When beta-gallium monosulfide (P6_3/mmc, no. 194) is calculated with BEEF-vdW, with its ensemble's spread, the E_form is -0.67 eV per atom. In the lab, it shows a formation enthalpy of -209.2 kJ/mol, or -1.084 eV/atom (298.15 K).
When orthorhombic Na1 O6 Sc1 Se2 (Pnma, no. 62) (single point on the r2SCAN geometry) is calculated with G0W0@PBE, the theoretical direct gap E_g^dir is 6.36 eV. In the lab, it shows an optical gap of 5.5 eV (298 K, UV-vis diffuse reflectance).
When rhombohedral silver tantalate (R3c, no. 161) is calculated with GGA-PBE, the cell length a is 5.568 Å and the lattice parameter c is 13.930 Å. Experimentally, AgTaO3 (R3c) has a = 5.528, c = 13.716 Å (diffraction).
We ran r²SCAN on orthorhombic Cu1 Rb2 S4 V1 (Fddd, no. 70) and found that its theoretical direct gap E_g^dir is 1.73 eV.
We ran vdW-DF-cx on wurtzite magnesium telluride and found that its theoretical direct gap E_g^dir is 2.44 eV. In experiments on it, the band gap is 3.49 eV (β, wurtzite, direct).
When KAg11V4O16 (Pbca) is calculated with r2SCAN+rVV10, the cell length a is 10.407 Å, the b-axis lattice constant is 16.285 Å and the lattice parameter c is 10.481 Å.
When Bi2MoO6 (P21/c) is calculated with r2SCAN+D3 (remark: D3 may have made this false), the electronic part of the relative permittivity (ε_el) is 5.18.
We ran r²SCAN on CsGdCdSe3 (Cmcm) and found that its energy required to separate the solid into free neutral atoms is 3.82 eV per atom.
When orthorhombic Ce1 Pt1 (Cmcm, no. 63) is calculated with rVV10, the cell length a is 3.903 Å, the b-axis lattice constant is 11.243 Å and the lattice parameter c is 4.488 Å. Experiment gives it a = 3.884, b = 10.845, c = 4.516 Å (diffraction, on the paper's own axes).
We ran r²SCAN on Sr-åkermanite (distrontium magnesium disilicate) and found that its E_form is -3.25 eV per atom. Experimentally, Sr2MgSi2O7 (P-421m) has a formation enthalpy of -921.74 kcal/mol (298 K).
We ran HSE on wolframite-type magnesium molybdate (P2/c, no. 13) and found that its theoretical direct gap E_g^dir is 4.10 eV. In the lab, MgMoO4 (C2/m) shows an optical gap of 4.97 eV (the energy at which the edge's Urbach tails converge, from 100 to 500 K, by optical absorption, on a single crystal).
We ran G0W0@r2SCAN on orthorhombic Cd1 Ge1 Li2 S4 (Pmn2_1, no. 31) (single point on the r2SCAN geometry) and found that its theoretical E_g is 4.13 eV. When Cd1 Ge1 Li2 S4 (Pmn21) is measured, the band gap is 3.15 eV.